## WMoSe4 in Pmma, -0.5% biaxial strain in the (001) plane
GFN1-xTB (tight binding) results
energy relative to the unstrained cell: 0.349 meV/atom
mean in-plane stress, positive in tension: -0.597 GPa

## monoclinic Ru4GeSi3 in P2_1, No. 4
hybrid DFT (HSE06) results
remark: doubtful: the step to a band edge, which was taken from another method's bands, may not hold here
calculated band gap: 0.59 eV

## hexagonal ZrTa8AlC6 in P-6m2, No. 187
DFT (PBEsol) results
density: 13.04 g/cm³
mean distance to the nearest neighbour: 2.283 Å
lattice constant a: 3.112 Å
lattice constant c: 24.86 Å
mean distance from the Zr site to its 12 nearest neighbours: 3.136 Å

## NiSnO2Cl2, sheet, +0.75% uniaxial strain along a shortest lattice vector
DFT (LDA) results
remark: doubtful
uniaxial stress, positive in tension: 0.874 N/m

## tetragonal Fe4V4Ge7 in I4/mmm, No. 139
DFT (PBE) results
largest spin moment on one atom: 1.390 μB

## orthorhombic SiGe in Ama2, No. 40, +1.6% uniaxial strain along [100], other dimensions held
GFN1-xTB (tight binding) results
remark: without LO-TO splitting
highest zone-center phonon frequency: 409 cm⁻¹
experimental value: Si0.5Ge0.5 (diamond-type random alloy, Fd-3m): highest zone-centre phonon = 490 cm⁻¹ (film, 300 K, Raman scattering)

## GeSi3O8 in C2/m, -1% biaxial strain in the (100) plane
DFT (PBEsol) results
longest distance from O to its first shell of neighbours: 1.896 Å
strain normal to the (100) plane: 1.000 %

## trigonal Mg2SSe in P3m1, No. 156
revPBE+D3(BJ) results
calculated smallest direct gap: 2.914 eV

## Na2VNbO6 in Fm-3m
B3LYP results
calculated smallest direct gap: 2.122 eV

## Ge2Ga2Se5 in P-3m1, at 6 GPa
r2SCAN+rVV10 results
calculated band gap: 0.00 eV

## orthorhombic Pb2SnTiS6 in Amm2, No. 38
DFT (PBEsol) results
volume: 27.2 Å³ per atom

## trigonal Hg2Cd4Se5Te in P3m1, No. 156
Stillinger-Weber (force field) results
volume: 28.7 Å³ per atom

## HfNiSi in F-43m
DFT (r2SCAN) results
volume: 15.8 Å³ per atom

## monoclinic CdZn3Te4 in Cm, No. 8, -2.25% biaxial strain in the (001) plane
DFT (PBEsol) results
hole mass (harmonic mean over directions): 0.182 m_e
energy relative to the unstrained cell: 7.201 meV/atom
mean in-plane stress, positive in tension: -1.695 GPa

## BiSbTe3, sheet
PBE0@PBE results
calculated band gap: 1.70 eV

## monoclinic HfTi3O8 in C2/m, No. 12
SevenNet-l3i5 (machine-learned potential) results
formation energy: -3.13 eV per atom